DFT results

* AgCNSe [Pnnm, #58]: DFT-PBEsol CBM effective mass 0.44 m0
* Ca2LaNbO6 [C2/m, #12]: r²SCANh calculated bandgap 4.35 eV
* NaBaAgGeS4 [I-4, #82]: DFT-PBEsol calculated direct band gap 1.586 eV
* SrNa2SiTe4 [I222, #23]: DFT-r2SCAN CBM effective mass 0.39 m0
* UCoGa5 [P4/mmm], +1.5% biaxial strain in the (001) plane: DFT-r2SCAN a 4.265 Å, c lattice constant 6.561 Å, ρ 8.982 g cm⁻³, avg. NN distance r_NN 2.610 Å, minimum first-shell distance around Co 2.481 Å, maximum first-shell Co–neighbour separation r_max 2.481 Å [observed: unstrained UCoGa5 (P4/mmm): a = 4.236, c = 6.728 Å; unstrained UCoGa5 (HoGa5Co type, P4/mmm): density 8.88 g/cm³ (single crystal, X-ray density, X-ray diffraction)]
* CaIn2As [P4/mmm, #123]: DFT-PBEsol wavenumber of the lowest-lying optical phonon at the Brillouin zone centre (negative if imaginary) -61.86 1/cm
* zinc-blende SiGe, -1.2% [001] uniaxial strain: DFT (LDA) strain energy per atom 1.065 meV/atom, σ (uniaxial, tension positive) -1.340 GPa
* Hg3Zn2S5 [I-4m2, #119]: DFT-r2SCAN V/N 23.3 Å³ per atom
* TaPd [Pm-3m, #221]: SCAN density of states N(E) averaged over approximately E_F ± 0.2 eV 1.206 states/eV per atom, average band velocity magnitude at E_F 4.154 10⁵ m/s, structural energy difference relative to the P4/nmm form 404.8 meV/atom
* Mg2Zn2Se3Te [P3m1, #156]: DFT-PBEsol ρ 4.396 g cm⁻³, avg. NN distance r_NN 2.524 Å, a 4.148 Å, c lattice constant 13.79 Å, mean distance between the magnesium site and the 4 closest atoms 2.609 Å
* InGaP2 [P3m1], -0.75% biaxial strain in the (0001) plane: DFT-r2SCAN CBM effective mass 0.12 m0 [observed: InGaP2 (alloy, F-43m): electron mass 0.092 m_e (film, optically detected cyclotron resonance)]
* SrPbHf2O6 [Imm2], -0.75% biaxial strain in the (100) plane: DFT-r2SCAN median photon energy of the optical transitions 7.623 eV, strain energy per atom 1.857 meV/atom, average in-plane stress (σ_xx + σ_yy)/2 (tensile > 0) -2.715 GPa
* LuGa2Al4P7 [Imm2]: DFT-r2SCAN CBM effective mass 1.90 m0
* Au2HgSnSSe3 [Cm]: DFT-PBEsol ρ 7.859 g cm⁻³, a 8.458 Å, b lattice parameter 8.433 Å, c lattice constant 7.171 Å, lattice parameter β (conventional cell) 125.8 degrees, mean distance between the gold site and the 4 closest atoms 2.584 Å
* Sr3WO6 [C2/m, #12], (010) in-plane biaxial strain of +2%: DFT-HSE06 calculated bandgap 4.39 eV
* LaZr2Ru2 [I4/mmm, #139]: r²SCAN+rVV10 (remark: doubtful) density of states N(E) averaged over approximately E_F ± 0.2 eV 0.836 states/eV per atom
* Ir3CuN [Pm-3m, #221]: PET-OMat-S (machine-learned potential) formation energy from the elements 0.61 eV atom⁻¹
* IrPtNi2Al4 [R-3m, #166]: PET-OMat-S (machine-learned potential) polycrystalline shear modulus in the Voigt-Reuss-Hill approximation 37.17 GPa, Hill-averaged Young's modulus 104.2 GPa, stiffness matrix element C11 280.9 GPa, stiffness matrix element C12 142.1 GPa, stiffness matrix element C13 113.3 GPa, stiffness matrix element C33 299.4 GPa
* B20 MnSi, under 5 GPa pressure: DFT-r2SCAN (remark: doubtful) V/N 11.6 Å³ per atom [observed: MnSi (P213) at ambient pressure: volume 11.82 Å³/atom (diffraction)]
* ScIn6GaN8 [P3m1, #156]: DFT-PBEsol V/N 14.8 Å³ per atom
* Sn5Ge3O8 [I4mm, #107], at the lattice parameters of Pb5Ge3O8: DFT-PBEsol CBM effective mass 0.30 m0
* YScO3 [Pmn2_1, #31]: evGW@r²SCAN calculated direct band gap 4.496 eV
* Hg3Zn2Te5 [R3m, #160]: DFT-r2SCAN formation energy from the elements -0.32 eV atom⁻¹
* CO2 [R-3c, #167], under 0.5 GPa pressure: HSE06+D3 a 9.882 Å, c lattice constant 12.18 Å, ρ 1.702 g cm⁻³, avg. NN distance r_NN 1.162 Å, minimum first-shell distance around C 1.162 Å, maximum first-shell C–neighbour separation r_max 1.162 Å [observed: CO2 (solid, Pa-3) at ambient pressure: density 1.53 g/cm³ (solid)]
* SrCa5Te6 [C2/m, #12]: DFT-r2SCAN V/N 33.5 Å³ per atom
* Pb2BiNbO6 [C2/m, #12]: LMBJ CBM effective mass 0.68 m0
* Cd4MgO5 [I4/m, #87]: DFT-HSE06 calculated bandgap 1.29 eV
* Ba3SnTe3S [Cm, #8]: PET-OMAD-S (machine-learned potential) V/N 36.9 Å³ per atom
* Nb4CrOsB4 [P4/m]: DFT-HSE06 V/N 11.5 Å³ per atom
* Hf2Co3Zn [P-3m1]: DFT-r2SCAN ρ 11.78 g cm⁻³, avg. NN distance r_NN 2.566 Å, a 4.302 Å, c lattice constant 10.54 Å, average Hf-site bond length (first coordination sphere) 2.784 Å
* Pt2CoAl3 [P4/mmm]: DFT (LDA) (remark: doubtful: it includes the strain energy of another functional's geometry) formation energy from the elements -0.83 eV atom⁻¹
* Sc2Zn2O5 [P-3m1, #164]: RS-DDH calculated direct band gap 4.568 eV